Calculations on Pd substituting for Ag (next to 10 Ag and 2 Al) in AgAl in P2/m (1 in 16) with PET-MAD-S 1.6 (machine-learned potential) yield a substitution energy of -0.66 eV.
With PBE+D3(BJ), we obtain for a neutral strontium vacancy in Au2 O4 Sr1 in No. 88 (28-atom supercell) a net spin moment of the cell of 2 μB and a largest spin moment on one atom of 0.165 μB.
Calculations on a neutral Hf vacancy in C15 HfV2 in Fd-3m (24-atom cell) with DFT (r2SCAN) yield a mean outward shift of the defect site's first shell of neighbours of 0.115 Å and a largest shift of a host atom of 0.194 Å.
Calculations on a nanosheet of Hf1 S4 Ti1 in No. 10 (1 monolayer) with PBE+D3(BJ) yield a mean distance to the nearest neighbour of 2.455 Å, a height between the outermost atoms of 2.918 Å, a lattice constant a of 3.503 Å and a lattice constant b of 6.057 Å.
With DFT-PBE, we obtain for carbon replacing nitrogen (site 2 of 6) in Al2 Ga1 N3 in No. 156 (with 16.7% carbon) a theoretical widest gap near the Fermi level of 1.530 eV and a theoretical gap between filled and empty levels of 0.000 eV. As measured, Al2 Ga1 N3 (alloy, P63mc) has a band gap of 4.87 eV (film, optical transmittance and reflectance).
With DFT (LDA), we obtain for the C1 N1 Nb1 Ta1(010) surface in No. 8 (9.0 Å slab) a work function of 4.42 eV.
With DFT-PBE, we obtain for the (110) surface of Fe3NiB2 in Fmm2 (5.3 Å film) (remark: doubtful: it includes the strain energy of another functional's geometry) a surface energy of 2.61 J/m2.
With Stillinger-Weber (force field), we obtain for Cd1 S1 Se2 Zn2 in No. 8 a bulk modulus of 70 GPa.
With mBJ, we obtain for indium replacing silicon in C1 Si1 in No. 119 (1-in-16 doping, with -1.2% equibiaxial strain parallel to (001)) (remark: doubtful: the moment doesn't fit the electron count, so bands are partly filled on this k-mesh) a net spin moment of the cell of 0.879 μB and a largest spin moment on one atom of 0.084 μB.
Calculations on Mo3 S1 Se5 in No. 8 with optB88-vdW yield a hole mass (harmonic mean over directions) of 0.864 m_e.
Calculations on the (001) surface of MnP-type PtGe in Pnma (9.2 Å film) with DFT (LDA) (remark: doubtful) yield a density of states within about 0.2 eV of the Fermi level of 0.477 states/eV per atom.
Calculations on Hg1 Li2 Mg1 in No. 123 with DFT (r2SCAN) yield a density of states within about 0.4 eV of the Fermi level of 0.344 states/eV per atom, a shear modulus (Hill average) of 19.34 GPa, a Young's modulus (Hill average) of 48.64 GPa, a Poisson's ratio (Hill average) of 0.257, a longitudinal speed of sound in a polycrystal of 3.332 km/s and a transverse speed of sound in a polycrystal of 1.905 km/s.
With DFT-PBE, we obtain for the Ba2 Cl1 P1(11-20) surface in No. 166 (6.9 Å slab) an ionization energy of 2.87 eV.
With DFT-PBEsol, we obtain for S1 Sn1 in No. 62 a volume of 23.4 Å³/atom. In experiments on S1 Sn1 (Pnma), the volume is 24.31 Å³/atom (diffraction).
Calculations on the Ge1 Si1 W1(001) surface in No. 63 (11.6 Å slab) with RPBE yield a density of states within about 0.2 eV of the Fermi level of 0.614 states/eV per atom.
Calculations on a (111)-oriented film of Co1 Si2 (thickness t ≈ 12 Å) with DFT (r2SCAN) yield a work function of 5.16 eV.
Calculations on the Al2 In3 P5(100) surface in No. 119 (6.1 Å slab) with DFT-PBE yield an ionization energy of 5.27 eV.
With r2SCAN+rVV10, we obtain for the Nb1 Si4 Ti1(010) surface in No. 11 (7.1 Å slab) a work function of 4.48 eV.
With MACE-MPA-0 (machine-learned potential), we obtain for the Co1 Fe4(001) surface in No. 139 (21.1 Å slab) a surface energy of 2.69 J/m2.
Calculations on the As1 Ga1(110) surface (12.2 Å slab) with RPBE yield an ionization energy of 4.87 eV. Experimentally, the (110) surface of As1 Ga1 (F-43m) has an ionisation energy of 5.5 eV (zinc blende, single crystal, (110) face, cleaved in UHV).
Calculations on a sheet of In2SeS in P-3m1 (3 layers) with hybrid DFT (HSE06) (remark: doubtful) yield an ionization energy of 6.06 eV.
With DFT (LDA), we obtain for a sheet of WS2 in P63/mmc (4 layers) a theoretical band gap of 0.99 eV. In experiments on WS2 (monolayer, P63/mmc), the optical gap is 1.96 eV (monolayer, 300 K, photoluminescence).
Calculations on a nanosheet of H1 Li1 O1 in No. 129 (2-layer) with DFT (LDA) yield a cleavage energy of 0.32 J/m2.
With SevenNet-0+D3(BJ) (machine-learned potential), we obtain for a neutral gallium vacancy (site 2 of 2) in Bi1 Ga2 La1 O6 in No. 146 (supercell size: 30 atoms, reference: pure elements) a formation energy of 6.72 eV.